Task: estimate the SevenNet-0 (machine-learned potential) result for Pb₂ZrTiO₆ (No. 107).
Answer: cell volume per atom 14 Å^3/atom

Task: estimate the PBEsol result for a neutral oxygen vacancy defect (site 4 of 4) in HfWO₄ (No. 4) (24-atom cell, from the pure elements).
Answer: E_f 5.6 eV

Task: estimate the PBEsol result for Mn₂Pt₃Ni₃ (No. 99).
Answer: density of states within about 0.4 eV of the Fermi energy 0.922 states/eV per atom, spin polarisation in the vicinity of the Fermi level 15.13 % and largest local magnetic moment (spin contribution) 3.416 Bohr magnetons

Q: What does PBE give for the (110) SnS₂ surface (No. 205) (9.0 Å film)?
A: The mean nearest-neighbor separation is 2.422 Å, the slab thickness d between the centres of the outermost atoms is 9.190 Å and the closest atom–atom distance is 2.016 Å.

Task: estimate the r2SCAN+D3(BJ)-ATM result for the (110) bcc Mo surface (11.1 Å film).
Answer: calculated band gap Eg 0.0 eV
In the lab, bulk Mo (Im-3m) shows a band gap of 0 eV (a metal, no gap).

Q: What does PBE give for ZrSnS2Se2 (P2/m)?
A: The calculated band gap Eg is 0.0 eV.

Q: What does r2SCAN+D3(BJ) give for Sr substituting for Sc in Y3ScCu4 (Im-3m) (1 in 4)?
A: The density of states within about 0.4 eV of the Fermi energy is 0.639 states/eV per atom.

Task: estimate the rSCAN result for the (100) WMoN surface (No. 119) (6.3 Å film).
Answer: density of states within about 0.2 eV of the Fermi energy 0.562 states/eV per atom

Task: estimate the r2SCAN result for NiAs-type NiTe (P63/mmc).
Answer: cell volume per atom 18 Å^3/atom
As measured, it has a volume of 18.15 Å³/atom (diffraction).

Q: What does PBE+D3(BJ) give for In2SeS (R3m)?
A: The frequency of the lowest Γ-point optical mode (negative values denote imaginary frequencies) is 41.69 cm⁻¹.

Q: What does PET-MAD-S 1.6+D3(BJ) (machine-learned potential) give for a neutral tellurium-on-selenium antisite (site 3 of 3) in WMoSe₃Te (No. 156) (24-atom cell, from the pure elements)?
A: The E_f is 0.7 eV.

Q: What does r2SCAN give for a substitutional silicon impurity at the arsenic site in InAlAsSb (No. 160) (14.3% Si)?
A: The lattice parameter along the a axis is 3.916 Å, the unit-cell edge length c is 20.89 Å, the average of the 6 shortest interatomic distances from the doping site is 2.688 Å and the relative change in volume per atom is -0.382 %.

Q: What does PBE give for FeNiSb₂S₂ (No. 6) (remark: doubtful)?
A: The lattice parameter along the a axis is 4.953 Å, the b-axis lattice constant is 3.626 Å and the unit-cell edge length c is 5.863 Å.

Q: What does PBE0 give for a neutral titanium vacancy defect in TiSiO₄ (No. 216) (24-atom cell)?
A: The calculated energy gap between occupied and unoccupied states is 3.875 eV, the total magnetic moment per cell is 4 Bohr magnetons and the largest local magnetic moment (spin contribution) is 0.730 Bohr magnetons.

Task: estimate the PBE result for the (001) MnP-type CrP surface (5.9 Å film).
Answer: density of states within about 0.2 eV of the Fermi energy 0.950 states/eV per atom, spin polarisation in the vicinity of the Fermi level -5.92 % and largest local magnetic moment (spin contribution) 1.720 Bohr magnetons

Q: What does revTPSS give for Ru2Pt (R32)?
A: The density of states within about 0.4 eV of the Fermi energy is 1.118 states/eV per atom.